First-principles data

tetragonal BaPdAlSi₂ (I4mm) by LAK -> cell volume per atom 21.4 Å³ per atom
Mg<sub>3</sub>Hg<sub>3</sub>Se<sub>2</sub>S<sub>4</sub> (Cm) by GGA-PBEsol -> cell volume per atom 25.0 Å³ per atom
Mg2Zn2S3Te (Amm2), at 4 GPa by r²SCAN -> cell volume per atom 22.0 Å³ per atom
Hg<sub>2</sub>ZnSe<sub>3</sub> (P3m1), 2 GPa by SOGGA -> cell volume per atom 25.5 Å³ per atom
Hf<sub>2</sub>CrRh (P4/mmm) by r²SCAN -> cell volume per atom 16.9 Å³ per atom
HfZrSi (P63/mmc) by HSE -> cell volume per atom 18.5 Å³ per atom
Rh2O3(II)-type Ga<sub>2</sub>O<sub>3</sub>, uniaxial strain ε = +2% along [001] by r²SCAN -> cell volume per atom 9.5 Å³ per atom; vs experiment: unstrained Ga2O3 (C2/m): volume 10.44 Å³/atom (273 K, diffraction)
CdZr<sub>2</sub>Al (P4/mmm) by PET-OMAD-S (machine-learned potential) -> cell volume per atom 19.6 Å³ per atom
Ca<sub>2</sub>MnO<sub>3</sub> (Immm) by BLYP -> cell volume per atom 13.5 Å³ per atom
BeHg<sub>4</sub>Se<sub>5</sub> (I-4) by MACE-MPA-0 (machine-learned potential) -> cell volume per atom 27.4 Å³ per atom
Sn<sub>3</sub>Sb<sub>2</sub> (P-3m1) by SCAN -> cell volume per atom 30.3 Å³ per atom
Y<sub>6</sub>InBiCO (F-43m) by GGA-PBEsol -> cell volume per atom 22.0 Å³ per atom
NbVAu8 (Cmmm) by PET-OMat-S (machine-learned potential) -> cell volume per atom 17.5 Å³ per atom
VSnS<sub>2</sub>Se<sub>2</sub> (P-3m1) by r2SCAN+rVV10 -> cell volume per atom 22.0 Å³ per atom
In3GaS3Se3 (R3) by HSE12 -> cell volume per atom 22.6 Å³ per atom
Ba4RhAsBr2 (P2/m) by optB86b-vdW -> cell volume per atom 36.0 Å³ per atom